- 1T-VSe2 (space group P-3m1), +0.8% biaxial strain in the (0001) plane: rVV10 cell volume per atom 21.0 Å3/atom
- AuNO₂F₆ (space group No. 10), P = 1.5 GPa: rVV10 cell volume per atom 12.4 Å3/atom
- Ca₂TiSnO₆ (space group No. 225): DFT (PBEsol) cell volume per atom 12.2 Å3/atom
- Hf₆CdAg₅ (space group No. 35): N12 cell volume per atom 19.3 Å3/atom
- CaCo₂Si₂ (space group No. 139), -2.4% (001) biaxial strain: HSE06 hybrid DFT cell volume per atom 14.2 Å3/atom
- copper indium ditelluride (space group No. 122), -3% [100] uniaxial strain: HISS cell volume per atom 29.9 Å3/atom [lab value: unstrained CuInTe2 (I-42d): volume 29.33 Å³/atom (diffraction)]
- TaMoRu₃Ir₃ (space group No. 187): rev-vdW-DF2 cell volume per atom 14.5 Å3/atom
- AgScS₂ (space group No. 122): HSE06 hybrid DFT cell volume per atom 24.5 Å3/atom